Calculated properties

According to r2SCAN+rVV10, NaCu2S2 (R-3m, no. 166) has a volume per atom of 17.2 Å3/atom.
At the G0W0@r2SCAN level, zircon-type ScVO4 (I41/amd) (start: r²SCAN) shows a minimum direct G0W0 band gap (r2SCAN starting point) of 4.69 eV and a G₀W₀/r²SCAN gap difference E_g(direct) − E_g(fundamental) of 0.00 eV. In experiments on it, the optical gap is 3.49 eV (77 K, lowest band of the luminescence excitation spectrum).
At the r2SCAN+D4 level, LiBiTe2 (Pmn21, no. 31) shows a calculated lowest direct bandgap of 0.77 eV.
According to r2SCAN+rVV10, BiTaO4 (C2/c, no. 15) has a magnetic moment per atom of 0.00 μ_B/atom.
At the r2SCAN level, SnGeSi2 (I-42d, no. 122) shows a calculated VBM–CBM gap of 0.74 eV.
At the r2SCAN+rVV10 level, Na2PtSe2 (Cmc21, no. 36) shows a calculated VBM–CBM gap of 1.13 eV.
According to r2SCAN+rVV10, Rb4NaBi2 (R-3m, no. 166) has an E_form of -0.48 eV atom⁻¹.
According to r2SCAN, MgPdZn2 (Fm-3m) has a theoretical density of 7.29 g/cc, a decomposition energy (negative if stable) of 82 meV/atom, a cohesive energy (E_coh) of 2.56 eV atom⁻¹ and an electronic DOS g(E_F) of 0.27 per eV per atom.
According to r2SCAN+rVV10 with independent particles and r2SCAN+rVV10's gap, at long wavelengths, BiTeI (P3m1, no. 156) has a Δn(ω→0) in the IPA of 0.239 and a long-wavelength refractive index (IPA) of 3.45.
At the r2SCAN level, K7Na3Cl10 (R-3m, no. 166) shows a calculated VBM–CBM gap of 5.54 eV.
At the r2SCAN level, PbHgF6 (R-3, no. 148) shows a theoretical density of 6.78 g/cc, a decomposition energy (negative if stable) of -11 meV/atom and a cohesive energy (E_coh) of 2.97 eV atom⁻¹.
According to r2SCAN+D3, Mg(NH2)2 (Ibam, no. 72) has a theoretical density of 1.34 g/cc and a decomposition energy (negative if stable) of 41 meV/atom. When Mg(NH2)2 (I41/acd) is measured, the density is 1.39 g/cm³ (298 K).